Calculated properties

formula; space group; system; functional; lattice thermal conductivity along c at 300 K by the Boltzmann equation in HSE06 [W/(m K)]; measured
CuZn3InS5; C222_1, no. 20; temperature: 300; HSE06 hybrid DFT; 13.31; -
BiInO4; P2_1/c, no. 14; temperature: 300; HSE06 hybrid DFT; 17.66; -
InSiS3; R-3, no. 148; temperature: 300; HSE06+D3; 2.74; -
TiS3; P2_1/m, no. 11; temperature: 300; HSE06+D3; 2.47; thermal conductivity = 3.5 W/(m K) (polycrystal, 95% dense, laser flash diffusivity from 323 K)
chalcopyrite CuBSe2; -; temperature: 300; HSE06 hybrid DFT; 7.06; -
PdSeS; P2_12_12_1, no. 19; temperature: 300; HSE06+D3; 3.91; -
Hg3CdTe4; P-43m, no. 215; temperature: 300; HSE06 hybrid DFT; 1.10; -
Sr2SCl2; R-3m, no. 166; temperature: 300; HSE06+D3; 1.30; -
YSc(BO3)2; R-3, no. 148; temperature: 300; HSE06 hybrid DFT; 8.45; -
MgZn4Se5; I-4, no. 82; temperature: 300, grain: 20; HSE06 hybrid DFT; 12.29; -
MgZn4Te5; I-4, no. 82; temperature: 300; HSE06 hybrid DFT; 13.95; -
quartz-type GaPO4; -; temperature: 300; HSE06 hybrid DFT; 3.58; -